Simulation summary

Compound; Space group; System; Method; Remark; Result; experiment
orthorhombic La₄RuNi₃; Pmm2; cell parameters taken from La₄RuAu₃; r2SCAN; -; average DOS within approximately ±0.2 eV of the Fermi level 0.898 states/eV per atom; -
monoclinic Ba₃Ga₄Pb₂; C2/m; -; r2SCAN; -; average DOS within approximately ±0.2 eV of the Fermi level 0.381 states/eV per atom; -
monoclinic Sr₃Mg₂Sb₄; C2/m; -; r2SCAN; -; average DOS within approximately ±0.2 eV of the Fermi level 0.113 states/eV per atom; -
tetragonal TiTa₄Re₅; P4/mmm; cell parameters taken from TiTa₄Mn₅; LDA; -; average DOS within approximately ±0.2 eV of the Fermi level 0.478 states/eV per atom; -
monoclinic PdAgBr₆; C2/m; ε_biax = +0.5% in the (001) plane; r2SCAN+D3(BJ); -; "average DOS within approximately ±0.2 eV of the Fermi level 0.348 states/eV per atom; energy difference ΔE with respect to the unstrained lattice 0.080 meV per atom; avg. in-plane stress (+ = tension) 0.135 GPa"; -
rhombohedral Ga₅As₄Sb; R3̄m; -; MS-B86bl; doubtful; average DOS within approximately ±0.2 eV of the Fermi level 0.508 states/eV per atom; -
trigonal VW₃C₂N₂; P3m1; -; HSE06; -; average DOS within approximately ±0.2 eV of the Fermi level 0.204 states/eV per atom; -
orthorhombic Hg₂Sn₂Se₃Te; Amm2; -; HSE06; -; average DOS within approximately ±0.2 eV of the Fermi level 0.308 states/eV per atom; -
rhombohedral V₃Mo₃Sb₂; R32; -; rSCAN; -; average DOS within approximately ±0.2 eV of the Fermi level 0.628 states/eV per atom; -
InAl4N2As3; R3m; -; PBEsol; -; average DOS within approximately ±0.2 eV of the Fermi level 0.097 states/eV per atom; -
CoPd; P4/nmm; -; PBEsol; -; "average DOS within approximately ±0.2 eV of the Fermi level 0.980 states/eV per atom; average Fermi velocity 3.605 10⁵ m/s; spin polarization ratio near the Fermi energy -59.53 %; largest on-site spin moment 1.815 μ_B; orbital magnetic moment of the most magnetic element 0.080 μ_B"; Co0.5Pd0.5 (alloy, Fm-3m): ordered moment = 1.97 μB (for Co, magnetic diffuse neutron scattering)
orthorhombic MgZr₃Ir₂NiIn₂; Amm2; -; PBEsol; -; average DOS within approximately ±0.2 eV of the Fermi level 0.624 states/eV per atom; -
monoclinic InB₃N₂P₂; Pm; -; r2SCAN-L; -; average DOS within approximately ±0.2 eV of the Fermi level 0.139 states/eV per atom; -
tetragonal BaSrMg₂Si₂; P4mm; [100] axis strained uniaxially by -3.6%; r2SCAN; -; "average DOS within approximately ±0.2 eV of the Fermi level 0.067 states/eV per atom; energy difference ΔE with respect to the unstrained lattice 9.291 meV per atom; uniaxial stress σ (positive in tension) -3.075 GPa"; -
orthorhombic NiCu₃Ru₅; Imm2; ε_biax = +0.5% in the (001) plane; r2SCAN; -; "average DOS within approximately ±0.2 eV of the Fermi level 0.941 states/eV per atom; energy difference ΔE with respect to the unstrained lattice 0.770 meV per atom; avg. in-plane stress (+ = tension) 2.088 GPa"; -
cubic Co; Fm3̄m; -3% [001] uniaxial strain, lateral dimensions fixed; HISS; -; "average DOS within approximately ±0.2 eV of the Fermi level 0.410 states/eV per atom; spin polarization ratio near the Fermi energy -56.88 %; largest on-site spin moment 1.934 μ_B"; Co (cubic close-packed (fcc), nanocrystalline, Fm-3m): ordered moment = 1.8 μB (film, 21.6 nm, for Co, 300 K, SQUID magnetometry)